At the GW (G₀W₀@PBE) level, monoclinic Si3GeO8 (No. 5) shows a computed E_gap of 8.08 eV.
According to SevenNet-l3i5 (machine-learned potential), monoclinic NiCo2Pd3Si3 (No. 6) has a Voigt–Reuss–Hill shear modulus of 51.73 GPa, a VRH-averaged elastic modulus E of 141.7 GPa, a Poisson's ratio (Voigt–Reuss–Hill average) of 0.370, a vL (polycrystal) of 5.485 km s⁻¹, a S-wave velocity of the polycrystalline material of 2.494 km s⁻¹ and a Debye temperature ΘD from the average sound velocity of 357.2 K.
At the GGA-PBE level, NaCl-type LiH ([111] axis strained uniaxially by +1%) (remark: without LO-TO splitting) shows a highest-frequency Γ mode without LO–TO splitting of 581 1/cm. In the lab, unstrained LiH (Fm-3m) shows a highest zone-centre phonon of 592 cm⁻¹ (zone-centre TO phonon).
At the GGA-PBEsol level, monoclinic Sn2Ni2Cu3Ag (No. 6) (biaxially strained by +2% in the (001) plane) shows an atomic volume of 14.3 Å3/atom.